Simulation summary

DFT (PBE) gives B₄TaW in P6̄m2, hexagonal an E_f of -0.5 eV/atom. DFT (PBE) predicts that BaMnO₂ in R3̄m, rhombohedral has a calculated density of 5.857 g/cm³, a mean nearest-neighbour (NN) spacing of 2.445 angstrom, a unit-cell parameter a of 3.575 angstrom, a c of 17.24 angstrom and an average Ba-site bond length (6 nearest neighbors) of 2.687 angstrom. DFT (PBEsol) gives a 2D sheet of MgO₂Sn a conduction band minimum below the vacuum level of 2.9 eV. DFT (PBE) predicts that LaTaO4 in Cmc21 (-3.6% biaxial strain in the (001) plane) has a strain energy of 23.65 meV/atom and a mean in-plane normal stress in the tension-positive convention of -6.753 GPa. DFT (PBEsol) predicts that PbSe₅Zn₄ in R3m, rhombohedral (remark: doubtful) has an electron effective mass m* of 0.89 m0. DFT (r2SCAN) gives HfO₉Pb₃Ti₂ in Cmmm, orthorhombic a unit-cell parameter a of 5.661 angstrom, a unit-cell edge length b of 16.97 angstrom, a c of 4.023 angstrom, a calculated density of 8.937 g/cm³, a mean nearest-neighbour (NN) spacing of 2.092 angstrom and a shortest O–X distance (X in the first shell) of 1.904 angstrom. PBEsol+D3 gives AlBNAs in P-6m2 (on the lattice of AlBNP) a calculated E_gap of 0.5 eV. MACE-MPA-0 (machine-learned potential) predicts that Ag₃In₃SbSn in Pmm2, orthorhombic (-2.4% uniaxial strain along [010]) has a strain energy of 1.055 meV/atom and a tension-positive uniaxial stress of -0.629 GPa. DFT (PBEsol) gives antifluorite Li₂Te in Fm3̄m, cubic (-4.5% uniaxial strain along [001], other dimensions held) a lowest q = 0 optical phonon frequency ν_opt (minus sign if imaginary) of 274.9 cm-1, an average ε_∞ of 5.195, a directionally averaged long-wavelength refractive index of 2.279 and a signed birefringence (n_ε − n_ω) of -0.022. DFT (r2SCAN) gives Ba₂O₆SnTi in P4/mmm, tetragonal (-1% uniaxial strain along [001]) (remark: doubtful) a hole effective mass (harmonic mean over directions) of 1.158 m0. In experiments on PbZr0.5Ti0.5O3 (alloy), the bulk modulus is 76 GPa (ceramic, sample possibly porous). MACE-MPA-0 (machine-learned potential) predicts that ordered PbZr₀.₅Ti₀.₅O₃ in Pmm2, orthorhombic (started as Pmm2) (remark: doubtful: the cell is unstable against strain in DFT) has an incompressibility of 64 GPa. DFT (PBEsol) predicts that Ba2HfRuO6 in Fm-3m (+0.75% uniaxial strain along [001]) has a V/N of 13 Å³ per atom. DFT (PBE) gives ordered In₀.₃₇₅Ga₀.₂₅Al₀.₃₇₅N in P3m1, trigonal (-2.4% uniaxial strain along [11-20]) an average Poisson strain of 0.596 %. DFT-LDA gives S₃Se₅Ti₃W in Pm, monoclinic a DOS within ~0.4 eV of E_F of 0.506 states/eV per atom. DFT (r2SCAN) gives half-Heusler PtSnTi in F4̄3m, cubic (+3% biaxial strain in the (001) plane) a strain energy of 21.47 meV/atom and a mean in-plane normal stress in the tension-positive convention of 5.969 GPa. As measured, PdHf2 (I4/mmm) has a volume of 19.48 Å³/atom (diffraction). DFT (PBE) predicts that PdHf2 in Fm-3m has a V/N of 22 Å³ per atom. DFT-LDA predicts that O₂SnZn in P4mm, tetragonal (remark: doubtful: it includes the strain energy of another functional's geometry) has an E_f of -1.3 eV/atom. PBE+U gives CoCrCsF₇ in Cmcm, orthorhombic a V/N of 16 Å³ per atom. DFT (PBEsol) predicts that MnTe₂ in Pa3̄, cubic has a net magnetization of 0.4 Bohr magnetons per atom. AM05 predicts that MnNaSb in P4/nmm, tetragonal (remark: not the ground state) has a calculated E_gap of 0.0 eV. DFT (PBE) predicts that KMgP in P4/nmm, tetragonal (remark: without LO-TO splitting) has a highest phonon wavenumber at q = 0 (without LO–TO splitting) of 334 cm-1. DFT (PBE) gives HgO₂Pt in P2₁/c, monoclinic (+2% uniaxial strain along [010], other dimensions held) a calculated E_gap of 0.4 eV. DFT (PBEsol) gives AsGa₃NP in P3m1, trigonal a DOS within ~0.2 eV of E_F of 0.086 states/eV per atom. In experiments on CrO4V (Cmcm), the volume is 11.38 Å³/atom (diffraction). SevenNet-0 (machine-learned potential) predicts that CrO₄V in Cmmm, orthorhombic has a V/N of 10 Å³ per atom.